Simulation summary

With evGW@r²SCAN, we obtain for SrInAlS4 (P4/nbm, no. 125) (lattice fixed to that of SrGaAlS4) a calculated smallest direct gap of 5.068 eV. Calculations on dimagnesium silicate (Mg2SiO4) (P-3m1, no. 164) (ε_biax = -0.8% in the (0001) plane) with MS2 yield a mean electron mass of 0.40 electron masses. With r²SCAN, we obtain for IrCo4Ag3 (P3m1, no. 156) a net moment of 0.99 μB per atom. Calculations on TiWCSi (R3m, no. 160) (ε_biax = +1.2% in the (0001) plane) with r²SCAN yield a volume of 13.2 Å³ per atom. When LiYO2 (phase not stated) is measured, the density is 4.12 g/cm³. Calculations on LiYO2 (P4/nmm, no. 129) with PBEsol yield a lattice constant a of 3.313 Å, a lattice constant c of 8.885 Å, a density of 4.355 g/cm³ and a mean distance to the nearest neighbour of 2.060 Å. With optB88-vdW, we obtain for C10H8Cl2CuI2N2 (P-1, no. 2) (+1.5% [100] uniaxial strain) a hole mass (harmonic mean over directions) of 2.179 m_e and a largest spin moment on one atom of 0.474 μB. Calculations on SrAu3Ga (P4/nmm, no. 129) with r²SCAN yield a density of 11.17 g/cm³, a mean distance to the nearest neighbour of 2.685 Å, a lattice constant a of 6.422 Å, a lattice constant c of 5.396 Å and a mean distance from the Ga site to its 5 nearest neighbours of 2.554 Å. Calculations on TiFe4In (F-43m, no. 216) (under biaxial strain of +2.4% in the (111) plane, other dimensions fixed) with PBEsol (remark: doubtful) yield an energy relative to the unstrained cell of 17.58 meV/atom and a mean in-plane stress, positive in tension of 8.795 GPa. With PBEsol, we obtain for Co2CrGaO6 (R3, no. 146) (ε_biax = -1.6% in the (0001) plane) an onset of strong absorption (10 per μm) of 0.619 eV, a reflectance at 589 nm of 41.80 %, a refractive index at 589 nm of 2.190, an extinction coefficient at 589 nm of 2.208, a refractive index at 193 nm of 1.745 and an extinction coefficient at 193 nm of 1.386. Calculations on Y2ScIrGa3Sn2 (Amm2, no. 38) with HSE06 yield a density of states within about 0.2 eV of the Fermi level of 0.209 states/eV per atom. With HSE06, we obtain for BeCu2PbTe4 (Ama2) (remark: doubtful: it includes the strain energy of another functional's geometry) an energy of formation of -0.22 eV per atom. Calculations on CaYSe2 (Fd-3m) with PET-OMat-S (machine-learned potential) yield a transverse speed of sound in a polycrystal of 2.693 km/s and an elastic Debye temperature of 304.6 K. With AFQMC, we obtain for InSbS3 (P3m1, no. 156) a cohesive energy of 3.380 eV/atom. With LDA, we obtain for InAlTeSe2 (Cm, no. 8) (remark: doubtful: the gap is so narrow that the bands may be inverted) a mean electron mass of 0.10 electron masses. Calculations on Ta2CrFe (Pm-3m, no. 221) with MACE-MPA-0 (machine-learned potential) yield a volume of 14.5 Å³ per atom. Calculations on hafnium monosulfide (HfS) (P6_3/mmc, no. 194) with PBEsol yield an elastic Debye temperature of 405.5 K. Calculations on In2PAs (P-3m1) (P-3m1 order with 12% unlike pairs) with PBEsol yield an energy of formation of 0.02 eV per atom. Experiment gives VPt3 (phase not stated) an ordered moment of 1 μB (for V, 1.7 K, atomically ordered). Calculations on D022 VPt3 (I4/mmm, no. 139) with WC yield a density of states within about 0.2 eV of the Fermi level of 0.937 states/eV per atom, a mean Fermi velocity of 3.083 10⁵ m/s, a spin polarisation near the Fermi level of 29.73 % and a largest spin moment on one atom of 0.598 μB. Calculations on Ti3Sn (Pm-3m, no. 221) (ε_biax = +0.8% in the (001) plane) with LDA (remark: doubtful: the average over energy may be far from the value at the Fermi level itself, and can even change the other way) yield a density of states within about 0.2 eV of the Fermi level of 1.443 states/eV per atom. Calculations on KAgHgS2 (C2/m) with LDA yield a calculated band gap of 0.31 eV. Calculations on Ta3W6Mo2 (C2/m, no. 12) with HSEsol yield a density of states within about 0.4 eV of the Fermi level of 0.356 states/eV per atom. Experimentally, TiPd3 (P63/mmc) has a formation enthalpy of -260 kJ/mol (powder, direct synthesis calorimetry). With MACE-MPA-0 (machine-learned potential), we obtain for TiPd3 (Pmmn, no. 59) an energy of formation of -0.60 eV per atom. With HSE06, we obtain for Pt7Ni5 (Pmm2, no. 25) a net moment of 0.61 μB per atom. Calculations on Cu2CdSiSe4 (Pmn21) with PBEsol yield a volume of 22.0 Å³ per atom.